DFT results

Formula  Space group  System  Theory  Atomic volume [A^3/atom]  experimental value
calcite LuBO3  R-3c  -  PET-OMAD-S (machine-learned potential)  11.6  volume 11.31 Å³/atom (diffraction)
2H delafossite AlAgO2  -  at 4 GPa  PET-OMat-S (machine-learned potential)  11.1  AlAgO2 (P63/mmc) at ambient pressure: volume 11.09 Å³/atom (diffraction)
Cu2SrSb2  P-3m1  -  PBEsol  23.8  -
T2-Al2MgC2  P-3m1  -0.8% biaxial strain in the (11-20) plane  PBE+D3(BJ)  11.1  unstrained Al2MgC2 (P-3m1): volume 11.49 Å³/atom (298 K, diffraction)
zinc-blende BP  -  at 5 GPa  r2SCAN  11.3  BP (F-43m) at ambient pressure: volume 11.68 Å³/atom (diffraction)
NaCl-type BaS  -  -  r2SCAN  33.4  volume 32.58 Å³/atom (diffraction)
LiMgAgSn  F-43m  -  PET-OMAD-S (machine-learned potential)  18.3  -
In3Sn  I4/mmm  -  r2SCAN  26.6  -